Computed values

Q: What does r²SCAN+rVV10 give for orthorhombic Na4SiSe4 (Pnma)?
A: The formation energy is -1.12 eV/atom.

Task: estimate the HSE result for monoclinic YAgTeS (P21).
Answer: calculated least direct gap 1.51 eV

Task: estimate the r²SCAN result for the (103) face of tetragonal Ti3Mn2Rh (P4/mmm).
Answer: surface energy 2.14 J/m2

Q: What does r²SCANh give for triclinic In12RhV3O28 (P1)?
A: The formation energy is -1.86 eV/atom.

Q: What does r²SCAN+U, scaled to measurement give for NaMgBO3 (C2/c)?
A: The energy of Mn²⁺'s emission from r2SCAN+U is 1.75 eV.

Task: estimate the r²SCAN result for the (011) surface of Hf3Ag4Ga4 (Immm).
Answer: surface energy 1.39 J/m2

Task: estimate the r²SCAN result for tetragonal Co8Ni8Si32B (P4/mmm) (no spin).
Answer: formation energy -0.32 eV/atom

Task: estimate the derived from HSE06, and from the study of doping limits (r²SCAN, against HSE06's band edges) result for orthorhombic zirconium(IV) nitride (Pnma).
Answer: span between the two doping limits 1.49 eV

Q: What does r²SCAN+rVV10 give for cubic ZrRh3B (Pm-3m)?
A: The bulk modulus is 242 GPa.

Task: estimate the a hydrogen-like model (on r²SCAN+rVV10's band mass) result for Mg on Al's site in AgCd2AlTe4 (I-42m) (remark: a hydrogen-like estimate).
Answer: defect's acceptor level, above the valence-band top 0.06 eV and defect's deepest level, from the nearer band edge 0.06 eV

Task: estimate the the study of doping limits (r²SCAN, against HSE06's band edges) result for monoclinic PbSnO4 (P2/c).
Answer: p-type doping limit above the valence-band top 0.98 eV and n-type doping limit below the conduction-band bottom -2.39 eV

Task: estimate the r²SCAN result for the (103) surface of NiSi3P4 (I-42m) (no spin).
Answer: surface energy 1.03 J/m2

Task: estimate the r²SCAN0 result for Ba7Sr8Mg(O2)16 (P1).
Answer: magnetic moment 0.00 μB/atom

Task: estimate the the study of a defect (r²SCAN, against HSE06's band edges) result for Li on Zn's site in Zn3WN4 (Pmn21).
Answer: dopant's formation energy in mid-gap 1.15 eV

Q: What does r²SCAN give for Pt6Cu5As (Immm)?
A: The bulk modulus is 207 GPa.

Q: What does r²SCAN give for orthorhombic DyMg2Ru (Pnma)?
A: The shear modulus is 32 GPa and the Young's modulus is 84 GPa.

Task: estimate the r²SCAN result for orthorhombic Ti3IrN (Imma).
Answer: density 8.56 g/cm³, energy above competing phases -41 meV/atom, cohesive energy 6.50 eV/atom and states at Fermi level 0.34 per eV per atom

Task: estimate the r²SCAN+rVV10 result for hexagonal Y5Al3 (P63/mcm).
Answer: elongation of the equilibrium shape 1, flatness of the equilibrium shape 1.13, share of the equilibrium shape on its main form of face 21 %, mean surface energy of the equilibrium shape 1.206 J/m², formation energy of a 5 nm particle -0.080 eV per atom and sphericity of the equilibrium shape 0.98

Task: estimate the QSGW with the vertex result for monoclinic PbZrO4 (P2/c).
Answer: band gap by QSGW with the vertex 4.23 eV and least direct gap by QSGW with the vertex 4.42 eV

Measurements on BaMnGaF7 (C2/c) find a volume of 13.45 Å³/atom (293 K, diffraction).
Q: What does r²SCAN give for monoclinic BaMnGaF7 (C2/c)?
A: The volume is 13.3 Å³/atom.

Q: What does r²SCAN give for tetragonal Ca7Sb3O2 (I4/mmm)?
A: The volume is 24.1 Å³/atom.

Q: What does HSE give for pyrite-type CdS2 (Pa-3)?
A: The calculated least direct gap is 2.47 eV and the calculated band gap with spin-orbit coupling is 2.20 eV.

Task: estimate the r²SCAN+U+rVV10 result for the (010) face of orthorhombic NbMoO4 (Cmmm).
Answer: semilocal electron affinity 4.63 eV and semilocal ionisation energy 5.43 eV

Experimentally, Sr11Cd6Sb12 (C2/m) has a volume of 32.08 Å³/atom (diffraction).
Task: estimate the r²SCAN result for monoclinic Sr11Cd6Sb12 (C2/m).
Answer: volume 32.8 Å³/atom

Q: What does r²SCAN give for MnIr5 (P2/m)?
A: The largest atomic moment is 3.55 μB, the magnetisation is 0.00 T, the size of the spin polarisation at Fermi level is 0.00 % and the lead of parallel spins over the best other order is -148 meV per magnetic atom.

Task: estimate the r²SCAN result for tetragonal Sr2Nb8O11 (I4/mmm).
Answer: magnetic moment 0.00 μB/atom

Q: What does r²SCAN give for suolunite (Ca2Si2O5(OH)2·H2O)?
A: The formation energy is -2.44 eV/atom.

Q: What does r²SCAN give for the (21-30) face of hexagonal Sr3Cu8Sn4 (P63mc) (remark: perhaps lowered by a distortion)?
A: The surface energy is 0.94 J/m2.

As measured, Cu2MgSiSe4 (Pmn21) has a density of 4.676 g/cm³ (orthorhombic, single crystal, calculated from X-ray cell).
Task: estimate the r²SCAN result for wurtzite-stannite Cu2MgSiSe4.
Answer: density 4.69 g/cm³, energy above competing phases 13 meV/atom and cohesive energy 3.68 eV/atom

Q: What does r²SCAN give for orthorhombic ordered In0.5Ga0.5N (Pmc21)?
A: The flatness of the equilibrium shape is 1.12, the mean surface energy of the equilibrium shape is 1.74 J/m² and the formation energy of a 5 nm particle is -0.153 eV per atom.

Experimentally, Fe23B6 (Fm-3m) has a saturation magnetisation of 1.696 T.
Task: estimate the r²SCAN result for fcc Fe23B6.
Answer: largest atomic moment 3.08 μB, magnetisation 2.21 T, size of the spin polarisation at Fermi level 40 % and lead of parallel spins over the best other order 51 meV per magnetic atom

Q: What does r²SCAN give for the (110) surface of Er2Si2O7 (C2/m) (remark: 4f levels left out)?
A: The semilocal electron affinity is 1.86 eV and the semilocal ionisation energy is 7.30 eV.